{"formula": "CaMg2Al2N4", "sg": "Cm", "xc": "r2SCAN+D3(BJ)", "remark": "doubtful: it includes the strain energy of another functional's geometry", "formation energy [eV per atom]": -1.33}
{"formula": "hafnium zinc gallium carbide Hf₄ZnGaC₂", "sg": "P-6m2", "xc": "rVV10", "formation energy [eV per atom]": -0.64}
{"formula": "lead cadmium tin selenide Pb₂CdSnSe₄", "sg": "R3m", "xc": "MACE-MPA-0 (machine-learned potential)", "formation energy [eV per atom]": -0.51}
{"formula": "zirconium tin carbide ZrSn₂C₃", "sg": "Imm2", "xc": "DFT-LDA", "formation energy [eV per atom]": 0.59}
{"formula": "Hg₃SSeTe₂Zn", "sg": "Amm2", "xc": "r2SCAN+D3(BJ)-ATM", "formation energy [eV per atom]": -0.30}
{"formula": "ordered GaP₀.₄As₀.₆", "sg": "C2", "xc": "SevenNet-0 (machine-learned potential)", "formation energy [eV per atom]": -0.38}
{"formula": "yttrium gallium oxide YGaO₃", "sg": "R-3c", "xc": "r²SCAN", "formation energy [eV per atom]": -2.95}
{"formula": "Fe-Ga-Al-Zn compound Fe₈Ga₂AlZn", "sg": "P-1", "xc": "DFT-LDA", "remark": "doubtful: it includes the strain energy of another functional's geometry", "formation energy [eV per atom]": -0.10}
{"formula": "hafnium zirconium oxide HfZr₂O₆", "sg": "Cm", "xc": "SevenNet-l3i5 (machine-learned potential)", "formation energy [eV per atom]": -3.33}
{"formula": "Cd₃STe₄Zn₂", "sg": "Imm2", "xc": "r²SCAN", "formation energy [eV per atom]": -0.60}
{"formula": "Al₂Ga₂P₃Sb", "sg": "R3m", "xc": "GGA-PBEsol", "formation energy [eV per atom]": -0.32}
{"formula": "Al₃B₂P₄Sb", "sg": "R3m", "xc": "DFT-LDA", "remark": "doubtful: it includes the strain energy of another functional's geometry", "formation energy [eV per atom]": -0.07}
{"formula": "C₃NV₆", "sg": "R3", "xc": "optB88-vdW", "remark": "doubtful: it includes the strain energy of another functional's geometry", "formation energy [eV per atom]": -0.73}
{"formula": "Ti2AuAg3", "sg": "P4mm", "xc": "AM05", "remark": "doubtful: it includes the strain energy of another functional's geometry", "formation energy [eV per atom]": -0.10}
{"formula": "N₃SiTi₄", "sg": "R-3m", "xc": "DFT-LDA", "remark": "doubtful: it includes the strain energy of another functional's geometry", "formation energy [eV per atom]": -1.80}
{"formula": "Mo₂S₃Te₃Zr", "sg": "P3m1", "xc": "rVV10", "formation energy [eV per atom]": -0.59}
{"formula": "Lu-Y-Cu compound LuY₂Cu", "sg": "P4/mmm", "xc": "DFT-LDA", "formation energy [eV per atom]": -0.07}
{"formula": "CdHgZn2S4", "sg": "I-42m", "xc": "r²SCAN", "formation energy [eV per atom]": -0.74}
{"formula": "Ga₂NP", "sg": "Pmc2₁", "xc": "r²SCAN", "formation energy [eV per atom]": -0.41}
{"formula": "indium gallium aluminum nitride InGa₃Al₂N₆", "sg": "Pmm2", "xc": "PET-OMAD-S+D3(BJ) (machine-learned potential)", "formation energy [eV per atom]": -0.84}
{"formula": "titanium carbide Ti₆C", "sg": "P-31m", "xc": "RPA@r2SCAN", "formation energy [eV per atom]": -0.25}
{"formula": "strontium lanthanum gold sulfide SrLaAuS₃", "sg": "Cmcm", "xc": "MACE-MPA-0 (machine-learned potential)", "formation energy [eV per atom]": -1.61}
{"formula": "CdGa2O4", "sg": "P-42m", "xc": "r2SCAN+D3(BJ)", "remark": "doubtful: it includes the strain energy of another functional's geometry", "formation energy [eV per atom]": -1.69, "measured": "CdGa2O4 (Fd-3m): formation enthalpy -1356 kJ/mol (298 K, Kubaschewski's thermochemical tables)"}
{"formula": "Ga₂SSeTe", "sg": "Cc", "xc": "DFT-LDA", "formation energy [eV per atom]": -0.56}
{"formula": "cesium potassium lanthanum iodide CsK₂LaI₆", "sg": "R3", "xc": "GGA-PBEsol", "formation energy [eV per atom]": -1.68}
{"formula": "In₃P₂Sb", "sg": "I-4m2", "xc": "PET-OMAD-S (machine-learned potential)", "formation energy [eV per atom]": -0.13}
{"formula": "Ni-Cu-Ga compound Ni₂CuGa", "sg": "I4/mmm", "xc": "r²SCAN", "formation energy [eV per atom]": -0.26}
{"formula": "HfTi3Sn8", "sg": "P422", "xc": "PET-OMat-S (machine-learned potential)", "formation energy [eV per atom]": -0.21}
{"formula": "TaNiAs", "sg": "P-62m", "xc": "MACE-MPA-0 (machine-learned potential)", "formation energy [eV per atom]": -0.35}
{"formula": "Cd2SnHgS2Te2", "sg": "Cm", "xc": "r²SCAN", "formation energy [eV per atom]": -0.37}
{"formula": "SrCaMg4Ga2Sn2", "sg": "Amm2", "xc": "BEEF-vdW", "formation energy [eV per atom]": -0.36}
{"formula": "Y-Pd-Li-Ag compound Y₆Pd₂Li₃Ag", "sg": "I4mm", "xc": "SCAN", "remark": "doubtful: it includes the strain energy of another functional's geometry", "formation energy [eV per atom]": -0.37}